First-principles data

cubic KTaO₃, -1.5% biaxial strain parallel to (110)
functional: TASK
computed E_gap: 3.16 eV
lab value: unstrained KTaO3 (Pm-3m): band gap = 3.4 eV

BaSr2CdTe4 (space group P2/m)
functional: PBEsol
computed E_gap: 0.62 eV

ordered Ca₀.₅Sr₀.₅Au₂ (space group C2/m, monoclinic)
functional: HISS
computed E_gap: 0.00 eV

AgCuAl₂Te₄ (space group I-4, tetragonal), +2% biaxial strain parallel to (100)
functional: GW (G0W0@HSE06)
computed E_gap: 2.18 eV

Cr2Ga (space group I4/mmm)
functional: HSE06
computed E_gap: 0.00 eV

NbIr (space group P4/mmm), -0.5% uniaxial strain along [100]
functional: LDA
computed E_gap: 0.00 eV
lab value: unstrained NbIr (phase not stated): band gap = 0 eV (a metal, no gap)

Ba₆In₂ON (space group Fm-3m, cubic)
functional: PBEsol
computed E_gap: 0.00 eV

NbNi₂ (space group Fmmm, orthorhombic)
functional: HSE06
computed E_gap: 0.00 eV

BiAlO₃ (space group R3c, rhombohedral), using the InAlO₃ cell parameters
functional: CAM-B3LYP+SOC
computed E_gap: 6.23 eV

Ga₄Al₂N₅Sb (space group P3m1, trigonal)
functional: HSE06
computed E_gap: 0.00 eV

Ta₃Mo₅ (space group P-4m2, tetragonal)
functional: PBEsol
computed E_gap: 0.00 eV

Co₃Ni (space group P-6m2, hexagonal)
functional: vdW-DF-C09
computed E_gap: 0.00 eV

Pd5Pt (space group P4/mmm)
functional: HISS
computed E_gap: 0.00 eV

HfGeO₄ (space group I4₁/a, tetragonal)
functional: HSEsol+SOC
computed E_gap: 6.10 eV

Cu₂ZnBr₄ (space group P-42m, tetragonal)
functional: DD-RSH-CAM
computed E_gap: 4.53 eV

TaNO (space group I41md), +1.5% biaxial strain in the (001) plane
functional: HSE06
computed E_gap: 2.49 eV
lab value: unstrained TaNO (P21/c): band gap = 2.5 eV

Cs2TlCl3 (space group Immm), +1.5% biaxial strain in the (001) plane, other dimensions held
functional: SCAN0
computed E_gap: 5.95 eV

Ta₂NbWRu₂ (space group Cmmm, orthorhombic), under 20 GPa
functional: HSEsol
computed E_gap: 0.00 eV

In₂MnZnF₆ (space group Fm-3m, cubic)
functional: PBEsol+SOC
computed E_gap: 1.69 eV

CaAl₄ (space group I4/mmm, tetragonal)
functional: HSE06
computed E_gap: 0.00 eV

body-centered cubic Ta
functional: HSE12s
computed E_gap: 0.00 eV
lab value: band gap = 0 eV (a metal, no gap)

IrOCl (space group P3m1, trigonal)
functional: HSE06+D3
computed E_gap: 2.29 eV

ordered Sn₀.₁₂₅Ge₀.₈₇₅ (space group I-42m, tetragonal)
functional: HISS
computed E_gap: 0.00 eV
lab value: Sn0.125Ge0.875 (alloy, Fd-3m): band gap = 0.49 eV (film, 4 K, photoluminescence peak)

zincblende CdS
functional: PBEsol
computed E_gap: 0.97 eV
lab value: band gap = 2.42 eV (sphalerite, 298 K)

PbHg₄S₃Se₂ (space group C2/m, monoclinic)
functional: r2SCAN
computed E_gap: 0.00 eV

Hf₂IrCo₃ (space group R-3m, rhombohedral)
functional: PBEsol+SOC
computed E_gap: 0.00 eV

YScGe2O7 (space group C2)
functional: r²SCAN0
computed E_gap: 7.06 eV

wurtzite MgSe (space group P6₃mc, hexagonal), +1.5% biaxial strain parallel to (11-20)
functional: r²SCAN+rVV10
computed E_gap: 3.22 eV
lab value: unstrained MgSe (zincblende, F-43m): band gap = 4.0 eV

YScCu₂ (space group P4/mmm, tetragonal)
functional: HSE06
computed E_gap: 0.00 eV

YRhH₆ (space group R-3m, rhombohedral)
functional: PBEsol
computed E_gap: 0.88 eV

Na2PdS2 (space group Cmc21)
functional: LDA
computed E_gap: 0.83 eV

KScSTe (space group R3m)
functional: r²SCAN+D3(BJ)-ATM
computed E_gap: 1.06 eV